ScCu2InO4 (C2/m), (010) biaxial strain, ε = +3% / PBEsol+U / atomic volume 13.8 A^3/atom
TiMoN2 (P4/mmm) / r2SCAN / atomic volume 9.8 A^3/atom
B2 LaZn / PBE+D3 / atomic volume 25.5 A^3/atom; vs measured: volume = 26.37 Å³/atom (diffraction)
Ga2AlN3 (P3m1) / PBEsol / atomic volume 11.1 A^3/atom
rocksalt BiSe, under 1 GPa / rSCAN / atomic volume 28.3 A^3/atom; vs measured: BiSe (Fm-3m) at ambient pressure: volume = 26.87 Å³/atom (diffraction)
AgIn3 (I4/mmm) / LDA / atomic volume 21.9 A^3/atom
La2MnSn4 (Cmmm) / PBE / atomic volume 26.9 A^3/atom
rock-salt GeSe (Fm-3m) / PBE / atomic volume 22.6 A^3/atom; vs measured: GeSe (Pnma): volume = 22.57 Å³/atom (diffraction)
WN (C2/m) / PBE / atomic volume 11.2 A^3/atom; vs measured: WN (P-6m2): volume = 10.23 Å³/atom (diffraction)
La2WMoN6 (Pmm2), +2.4% uniaxial strain along [010] / r2SCAN+rVV10 / atomic volume 13.2 A^3/atom
PbMgSSe (R3m), at 6 GPa / PET-MAD-S 1.6 (machine-learned potential) / atomic volume 24.6 A^3/atom
GeZnO2 (Cmmm) / r2SCAN / atomic volume 15.0 A^3/atom
MgGeN2 (P3m1), (0001) biaxial strain, ε = -2.25% / MACE-MPA-0+D3(BJ) (machine-learned potential) / atomic volume 11.8 A^3/atom
SnPbSeTe (P4/mmm) / PET-OMAD-S (machine-learned potential) / atomic volume 30.1 A^3/atom
Ba3ZrTi2O9 (Cmm2), at 7.5 GPa / PET-OMat-S (machine-learned potential) / atomic volume 13.3 A^3/atom
ordered Ga0.5Al0.5Sb (R3m), under uniaxial strain of -1.5% in the [11-20] direction / PBEsol / atomic volume 28.7 A^3/atom
Mn3IrO (P-4m2) / PBE / atomic volume 12.3 A^3/atom
wurtzite InSb (P63mc) / r2SCAN / atomic volume 35.2 A^3/atom; vs measured: InSb (F-43m): volume = 34.12 Å³/atom (diffraction)
Li2NbBiO6 (R3) / SevenNet-0 (machine-learned potential) / atomic volume 12.4 A^3/atom
SrRu2GeO6 (P4/mmm), at 2 GPa / MACE-MPA-0 (machine-learned potential) / atomic volume 12.3 A^3/atom
B1 CsBr / PBE+D3 / atomic volume 52.2 A^3/atom
ordered CdS0.5Se0.5 (R3m), (0001) biaxial strain, ε = +1% / PBE+D3 / atomic volume 27.5 A^3/atom
Cd6S3SeTe2 (P3m1), +2% biaxial strain in the (11-20) plane / PBEsol / atomic volume 28.4 A^3/atom
bcc Mo / PBE / atomic volume 15.9 A^3/atom; vs measured: volume = 15.58 Å³/atom (diffraction)